Simulation summary

r²SCAN gives monoclinic GaPt<sub>5</sub> (P2/m) a cell length a of 3.955 Å, a unit-cell parameter b of 3.936 Å, a length of lattice vector c of 6.135 Å, a density ρ of 19.20 g/cc, an avg. NN distance r<sub>NN</sub> of 2.724 Å and an average distance from Ga to its 12 nearest neighbors of 2.753 Å.
HSE06 predicts that trigonal Be<sub>5</sub>MgS<sub>2</sub>Te<sub>4</sub> (P3m1) (-3% uniaxial strain along [0001]) has a cell length a of 3.914 Å, a length of lattice vector c of 18.79 Å, a density ρ of 4.289 g/cc, an avg. NN distance r<sub>NN</sub> of 2.286 Å, a distance from tellurium to the closest atom in its first coordination shell of 2.369 Å and a longest Te–X distance (X = first-shell neighbor) of 2.625 Å.
r²SCAN gives hexagonal CaSnZn (P6<sub>3</sub>mc) (at 1 GPa) a cell length a of 4.622 Å, a length of lattice vector c of 7.508 Å, a density ρ of 5.359 g/cc, an avg. NN distance r<sub>NN</sub> of 2.844 Å, a distance from tin to the closest atom in its first coordination shell of 2.756 Å and a longest Sn–X distance (X = first-shell neighbor) of 3.397 Å. Experiment gives CaSnZn (P63mc) at ambient pressure a = 4.655, c = 7.628 Å (diffraction).
r²SCAN gives triclinic AlGaMgS<sub>2</sub>SeTe (P1) a cell length a of 5.674 Å, a unit-cell parameter b of 5.930 Å, a length of lattice vector c of 6.580 Å, a density ρ of 3.633 g/cc, an avg. NN distance r<sub>NN</sub> of 2.369 Å and a distance from sulfur to the closest atom in its first coordination shell of 2.268 Å.
r²SCAN predicts that cubic CoMn (Pm-3m) has a cell length a of 2.841 Å, a density ρ of 8.246 g/cc, an avg. NN distance r<sub>NN</sub> of 2.460 Å and an average distance from Co to its 8 nearest neighbors of 2.460 Å.
HSE06+D3 gives rhombohedral Br<sub>2</sub>Sr<sub>2</sub>Te (R-3m) a cell length a of 4.648 Å, a length of lattice vector c of 30.22 Å, a density ρ of 4.077 g/cc, an avg. NN distance r<sub>NN</sub> of 3.120 Å, a distance from tellurium to the closest atom in its first coordination shell of 3.326 Å and a longest Te–X distance (X = first-shell neighbor) of 3.326 Å.
r²SCAN gives rhombohedral CaPd<sub>2</sub>Sn (R-3m) (+3% uniaxial strain along [1-100]) a cell length a of 4.686 Å, a length of lattice vector c of 13.86 Å, a density ρ of 7.189 g/cc, an avg. NN distance r<sub>NN</sub> of 2.748 Å, a distance from tin to the closest atom in its first coordination shell of 2.707 Å and a longest Sn–X distance (X = first-shell neighbor) of 2.785 Å.
r²SCAN gives orthorhombic Br<sub>5</sub>CsMgRb<sub>2</sub> (Immm) a cell length a of 5.282 Å, a unit-cell parameter b of 7.940 Å, a length of lattice vector c of 16.02 Å, a density ρ of 3.596 g/cc and an avg. NN distance r<sub>NN</sub> of 2.969 Å.